{"formula": "VCoCuAl", "sg": "P4mm", "xc": "DFT (PBEsol)", "calculated band gap [eV]": 0.0}
{"formula": "orthorhombic CaSr", "sg": "Pmmn", "case": "2:2 superlattice", "xc": "DFT (PBEsol)", "near-Fermi-level density of states (DOS, window half-width ≈ 0.4 eV) [states/eV per atom]": 1.204}
{"formula": "monoclinic Sn2S3Te", "sg": "C2", "xc": "DFT (PBEsol)", "conduction-band effective mass [m_0]": 0.24}
{"formula": "Ni4GeSi3", "sg": "Pm", "xc": "DFT (PBE)", "ΔHf [eV/atom]": -0.4}
{"formula": "NbSe2", "case": "2D form, double layer, interlayer rotation 180°, Se at the Nb top site", "xc": "DFT (LDA)", "work function Φ [eV]": 5.8}
{"formula": "In2MgZnSi2N6", "sg": "P1", "case": "1 + 1 superlattice", "xc": "PET-OMat-S+D3(BJ) (machine-learned potential)", "volume per atom [Å³ per atom]": 12}
{"formula": "trigonal Cr2ZrHfC2N2", "sg": "P3m1", "case": "1:1 superlattice", "xc": "DFT (PBEsol)", "remark": "not the ground state", "calculated band gap [eV]": 0.0}
{"formula": "MnP-type PtGe", "experiment": "volume = 16.14 Å³/atom (diffraction)", "xc": "optB88-vdW", "volume per atom [Å³ per atom]": 17}
{"formula": "rhombohedral Y2CF", "sg": "R-3m", "xc": "DFT (PBEsol)", "ρ_calc [g cm⁻³]": 5.517, "⟨dNN⟩ [Å]": 2.463, "unit-cell parameter a [Å]": 3.548, "unit-cell edge length c [Å]": 17.30, "average distance from Y to its 6 nearest neighbors [Å]": 2.508}
{"formula": "Ti2HfSiS8", "sg": "Pmma", "case": "2 + 2 superlattice", "xc": "DFT (PBEsol)", "volume per atom [Å³ per atom]": 19}
{"formula": "trigonal GaIn3TeSeS2", "sg": "P3m1", "case": "1:1 superlattice", "xc": "LDA (VWN)", "calculated band gap [eV]": 0.5}
{"formula": "orthorhombic Cd2Zn2S2TeSe", "sg": "Fmm2", "case": "1:1 superlattice", "xc": "PET-OMAD-S (machine-learned potential)", "volume per atom [Å³ per atom]": 25}
{"formula": "cubic AlAg2Sc", "sg": "Fm-3m", "xc": "DFT (PBEsol)", "ΔHf [eV/atom]": -0.4}
{"formula": "orthorhombic Al2SbAs", "sg": "Pmm2", "case": "3:3 superlattice", "xc": "PET-MAD-S 1.6 (machine-learned potential)", "bulk elastic modulus [GPa]": 58}
{"formula": "ZrSnSe2S2", "sg": "Cmmm", "case": "1 + 1 superlattice", "xc": "PET-OMat-S (machine-learned potential)", "Γ-point frequency of the computational cell's topmost phonon branch [1/cm]": 331.3}
{"formula": "monoclinic SnGeTeSe", "sg": "Cm", "case": "4:4 superlattice", "xc": "hybrid DFT (HSE06)", "calculated band gap [eV]": 0.3}
{"formula": "tetragonal AuPt", "sg": "P4/mmm", "case": "1:1 superlattice", "xc": "MACE-MPA-0 (machine-learned potential)", "volume per atom [Å³ per atom]": 17}
{"formula": "WSeS", "sg": "P-6m2", "case": "4 + 4 superlattice", "experiment": "WSeS (P3m1): optical gap = 1.9 eV (film, 1 layer, 0 K, photoluminescence)", "xc": "GFN1-xTB (tight binding)", "calculated band gap [eV]": 1.0}
{"formula": "monoclinic ZrBr2Cl2", "sg": "P2", "case": "2:2 superlattice", "xc": "PET-OMAD-S+D3(BJ) (machine-learned potential)", "volume per atom [Å³ per atom]": 28}
{"formula": "CaLaPbSn5", "sg": "Pmm2", "case": "1 + 1 superlattice", "xc": "DFT (PBEsol)", "average distance from La to its 12 nearest neighbors [Å]": 3.371}
{"formula": "MoTe2", "case": "2D form, double layer, interlayer rotation 180°, Te at the Mo top site", "xc": "HSE06@PBE", "remark": "doubtful: the step to a band edge, which was taken from another method's bands, may not hold here", "calculated band gap [eV]": 1.2}
{"formula": "wurtzite CdTe", "sg": "P63mc", "experiment": "CdTe (F-43m): electron mass = 0.1 m_e (298 K)", "xc": "GLLB-SC", "conduction-band effective mass [m_0]": 0.08}
{"formula": "FePdNi2", "sg": "P4/mmm", "xc": "DFT (r2SCAN)", "near-Fermi-level density of states (DOS, window half-width ≈ 0.4 eV) [states/eV per atom]": 0.568, "electron spin polarization in an energy window around EF [%]": -53.82, "largest on-site spin moment [Bohr magnetons]": 3.451}
{"formula": "tetragonal Sn2Cs2IBr4Cl", "sg": "P4/mmm", "case": "1:1 superlattice", "xc": "DFT (r2SCAN)", "conduction-band effective mass [m_0]": 0.14}